{"compound": "PuMnTl2Cl8", "space_group": "P2/m, No. 10", "method": "r2SCAN+U+rVV10", "cell volume per atom [Å3/atom]": 29.7}
{"compound": "Cs4RbAt5", "space_group": "Immm", "method": "r2SCAN+rVV10", "cell volume per atom [Å3/atom]": 58.5}
{"compound": "AgFeZr2", "space_group": "P4/mmm, No. 123", "method": "DFT-r2SCAN", "cell volume per atom [Å3/atom]": 18.4}
{"compound": "Zn4Pt5Sc", "space_group": "P4/mmm, No. 123", "method": "DFT-r2SCAN", "cell volume per atom [Å3/atom]": 14.7}
{"compound": "BaAu3Al2", "space_group": "Cmcm", "method": "DFT-r2SCAN", "cell volume per atom [Å3/atom]": 21.7}
{"compound": "In2ScTlF6", "space_group": "R-3, No. 148", "method": "DFT-r2SCAN", "cell volume per atom [Å3/atom]": 18.7}
{"compound": "Ag2AcF6", "space_group": "C2/m, No. 12", "method": "DFT-r2SCAN", "cell volume per atom [Å3/atom]": 15.7}
{"compound": "Ce2NBr3", "space_group": "I41/a, No. 88", "method": "r2SCAN+U", "cell volume per atom [Å3/atom]": 27.5, "lab value": "volume 26.93 Å³/atom (diffraction)"}
{"compound": "La2SeCl2", "space_group": "R-3m, No. 166", "method": "r2SCAN+rVV10", "cell volume per atom [Å3/atom]": 29.1}
{"compound": "Al5Rh2Sr", "space_group": "Immm, No. 71", "method": "DFT-r2SCAN", "cell volume per atom [Å3/atom]": 18.6}
{"compound": "BaFeC2O6", "space_group": "P-1, No. 2", "method": "r2SCAN+U", "cell volume per atom [Å3/atom]": 12.6}
{"compound": "PtRuY2", "space_group": "P4/mmm, No. 123", "method": "DFT-r2SCAN", "cell volume per atom [Å3/atom]": 20.2}
{"compound": "CsTl2SrCl5", "space_group": "Immm", "method": "r2SCAN+rVV10", "cell volume per atom [Å3/atom]": 35.5}
{"compound": "C10H16N2O8", "space_group": "P-1, No. 2", "method": "r2SCAN+rVV10", "cell volume per atom [Å3/atom]": 8.3, "lab value": "volume 8.77 Å³/atom (293 K, diffraction)"}
{"compound": "PuTlK2Cl6", "space_group": "P21/c, No. 14", "method": "r2SCAN+U", "cell volume per atom [Å3/atom]": 32.6}
{"compound": "PuRb2O2F4", "space_group": "C2/m, No. 12", "method": "DFT-r2SCAN", "cell volume per atom [Å3/atom]": 17.8}
{"compound": "Ac2LiCsSe4", "space_group": "Cmcm, No. 63", "method": "r2SCAN+rVV10", "cell volume per atom [Å3/atom]": 33.3}
{"compound": "molybdenum(IV) fluoride (MoF4)", "space_group": "P1, No. 1", "method": "r2SCAN+U+rVV10", "cell volume per atom [Å3/atom]": 12.3}
{"compound": "AcScGa2O6", "space_group": "R-3", "method": "DFT-r2SCAN", "cell volume per atom [Å3/atom]": 14.0}
{"compound": "Ca2FeAl2Si3O13H", "space_group": "P21/m, No. 11", "method": "r2SCAN+U", "cell volume per atom [Å3/atom]": 10.5}
{"compound": "La3RhPd2Sn3", "space_group": "P-62m", "method": "DFT-r2SCAN", "cell volume per atom [Å3/atom]": 23.7}
{"compound": "Zn4La3Ca", "space_group": "P4/mmm, No. 123", "method": "DFT-r2SCAN", "cell volume per atom [Å3/atom]": 26.0}
{"compound": "Fe3Sn", "space_group": "Pm-3m", "method": "DFT-r2SCAN", "cell volume per atom [Å3/atom]": 14.0, "lab value": "Fe3Sn (P63/mmc): volume 13.98 Å³/atom (diffraction)"}
{"compound": "SnFeMnTa", "space_group": "F-43m, No. 216", "method": "DFT-r2SCAN", "cell volume per atom [Å3/atom]": 15.2}
{"compound": "NpMoO4(OH)2", "space_group": "P-1", "method": "r2SCAN+U", "cell volume per atom [Å3/atom]": 11.3}
{"compound": "V6RuRh", "space_group": "Cmmm", "method": "DFT-r2SCAN", "cell volume per atom [Å3/atom]": 13.2}
{"compound": "Ba8PdAg2Au", "space_group": "P2/m", "method": "DFT-r2SCAN", "cell volume per atom [Å3/atom]": 49.4}
{"compound": "CdH2I5", "space_group": "P1, No. 1", "method": "r2SCAN+rVV10", "cell volume per atom [Å3/atom]": 38.7}
{"compound": "ScBi2Na3S6", "space_group": "C2/m, No. 12", "method": "DFT-r2SCAN", "cell volume per atom [Å3/atom]": 22.7}
{"compound": "OsY2KO6", "space_group": "P21/c, No. 14", "method": "DFT-r2SCAN", "cell volume per atom [Å3/atom]": 13.9}
{"compound": "MoV4Ti", "space_group": "P21/m, No. 11", "method": "DFT-r2SCAN", "cell volume per atom [Å3/atom]": 14.6}
{"compound": "Sn3Rh4MgY2", "space_group": "P-4m2, No. 115", "method": "DFT-r2SCAN", "cell volume per atom [Å3/atom]": 20.4}